DFT results

crystal	space group	functional	average volume per atom [Å³ per atom]	measured
CuAlSe2	R3m	optB88-vdW	22.5	CuAlSe2 (I-42d): volume 21.54 Å³/atom (diffraction)